Calculated properties

According to vdW-DF2, Ni2PtSc4Sn (space group No. 166) has a volume of 19.1 Å³/atom.

At the HISS level, Mn2ScZn4 (space group No. 139) (remark: not the ground state) shows a volume of 16.6 Å³/atom.

According to LDA, As2GePb (space group No. 122) has a volume of 24.5 Å³/atom.

At the r2SCAN level, Ga3Ni (space group No. 136) shows a volume of 15.8 Å³/atom.

According to PET-OMAD-S (machine-learned potential), monoclinic BaBiO3 (space group No. 12) (+1.5% isotropic strain within the (001) plane) has a volume of 16.7 Å³/atom. When unstrained BaBiO3 (C2/m) is measured, the volume is 16.35 Å³/atom (diffraction).

According to PBEsol, Bi2O6Te (space group No. 41) (+1.5% isotropic strain within the (001) plane) has a volume of 13.8 Å³/atom.

According to PET-OMAD-S (machine-learned potential), AlCu4Ga2InPd4Ti4 (space group No. 121) has a volume of 14.4 Å³/atom.

According to MACE-MPA-0 (machine-learned potential), Ga3MgSr2 (space group No. 8) has a volume of 25.6 Å³/atom.

According to r2SCAN, AgPt2Ru3 (space group No. 8) (-0.5% isotropic strain within the (001) plane) has a volume of 14.6 Å³/atom.

At the WC level, Cr2GaTa (space group No. 123) shows a volume of 13.8 Å³/atom.

At the PBEsol level, V4ZnC2As (space group P-6m2) (+0.75% uniaxial strain along [11-20]) shows a volume of 11.6 Å³/atom.

At the MACE-MPA-0 (machine-learned potential) level, B4CrV (space group No. 51) shows a volume of 7.7 Å³/atom.

At the r²SCAN+D3(BJ) level, F6NO2Pt (space group No. 65) (under 6 GPa) shows a volume of 10.9 Å³/atom.

According to PBEsol, AgCuGa2Te3Se (space group Pc) has a volume of 27.0 Å³/atom.

According to PET-OMat-S (machine-learned potential), anti-NiAs-type NNb (+3% axial strain in the [11-20] direction) has a volume of 11.1 Å³/atom. Experiment gives unstrained NNb (P63/mmc) a volume of 10.55 Å³/atom (diffraction).

According to r2SCAN, AlGeNi (space group No. 216) has a volume of 14.5 Å³/atom.